DFT results

With HSE06, we obtain for Zr2Ti2PbSb in I4mm a V/N of 20.8 Å^3/atom. Calculations on CdMg₅S₅Se in P3m1, no. 156 with LDA yield a V/N of 23.2 Å^3/atom. Calculations on V₃MoSi₂ in Cmmm, no. 65 with PBEsol yield a V/N of 13.1 Å^3/atom. With HSE06, we obtain for BaAg₃Si in R3m, no. 160 a V/N of 24.2 Å^3/atom. Calculations on LiYTe2 in P3m1 with PET-OMat-S (machine-learned potential) yield a V/N of 31.6 Å^3/atom. Calculations on Nb₂W in I4/mmm, no. 139 with r2SCAN+rVV10 yield a V/N of 17.1 Å^3/atom. With PET-OMat-S (machine-learned potential), we obtain for HfSc2Au in P4/mmm a V/N of 21.4 Å^3/atom. Calculations on CoRhAs₂ in Pmn2₁, no. 31 with optB88-vdW yield a V/N of 15.2 Å^3/atom. Calculations on NaYSSe in R3m with r2SCAN yield a V/N of 24.1 Å^3/atom. Calculations on Ti₂RhAl₃ in P3m1, no. 156 with PBEsol yield a V/N of 15.6 Å^3/atom. With HSE06, we obtain for ordered Mg₀.₂₅Hg₀.₅Zn₀.₂₅S in I4̄2m, no. 121 a V/N of 23.5 Å^3/atom. Calculations on Ti2CN in I41/amd with r2SCAN+SOC yield a V/N of 9.8 Å^3/atom. Calculations on RhPdZnGa in P4mm with LDA yield a V/N of 13.2 Å^3/atom. Calculations on HgZn5S4Te2 in Cm with PET-MAD-S 1.6 (machine-learned potential) yield a V/N of 23.4 Å^3/atom. Calculations on PbCdSTe in R3m, no. 160 with HSE06 yield a V/N of 33.4 Å^3/atom. With r2SCAN, we obtain for MgTiIrGa in F4̄3m, no. 216 a V/N of 14.9 Å^3/atom. Calculations on ordered Ga₀.₅Al₀.₅N in R3m, no. 160 (+3.6% (0001) biaxial strain) with r2SCAN yield a V/N of 11.6 Å^3/atom. Calculations on WRu4Al3 in I4/mmm with r2SCAN+D3(BJ) yield a V/N of 13.5 Å^3/atom. Calculations on Ca2SrI6 in P-62m with WC yield a V/N of 34.7 Å^3/atom. With LDA, we obtain for TiPdGe in F-43m a V/N of 16.5 Å^3/atom. Measurements on TiPdGe (P-62m) find a volume of 15.52 Å³/atom (293 K, diffraction). Calculations on Zr₄CP₃ in Pm3̄m, no. 221 with MS0 yield a V/N of 17.2 Å^3/atom. With PBEsol, we obtain for ordered Ga₀.₆Al₀.₄P in R3m, no. 160 a V/N of 20.3 Å^3/atom. Calculations on ordered Ga₀.₂₅Al₀.₂₅In₀.₅P₀.₂₅As₀.₇₅ in Pmm2, no. 25 with r2SCANh yield a V/N of 24.7 Å^3/atom. Calculations on Mg₃Cd₃SeTe₅ in P3m1, no. 156 with PET-MAD-S 1.6 (machine-learned potential) yield a V/N of 33.2 Å^3/atom. With HSE06, we obtain for LiHSe in Cc (+1.6% uniaxial strain along [001]) a V/N of 18.5 Å^3/atom. With r2SCAN, we obtain for HfNbF₆ in Fm3̄m, no. 225 (remark: doubtful: a missing or small moment may come from starting with too little spin, or none) a V/N of 17.9 Å^3/atom. With PET-MAD-S 1.6 (machine-learned potential), we obtain for Ga₄AlP₂Bi₃ in Cm, no. 8 a V/N of 26.8 Å^3/atom. Calculations on ordered MgGe₀.₅Si₀.₅As₂ in I4̄, no. 82 with CAM-B3LYP yield a V/N of 24.0 Å^3/atom. Calculations on Mn₃CrAl₂B₄ in Cm, no. 8 with r2SCAN (remark: doubtful) yield a V/N of 9.0 Å^3/atom. Calculations on VGa in P21/m with optPBE-vdW yield a V/N of 14.2 Å^3/atom. Calculations on SnPtS₂Se₂ in P3̄m1, no. 164 (+1% (0001) biaxial strain) with r2SCAN+rVV10 yield a V/N of 22.7 Å^3/atom. Calculations on Rb₂CuAuC₄ in Pmmm, no. 47 with Hartree-Fock+SOC yield a V/N of 30.1 Å^3/atom.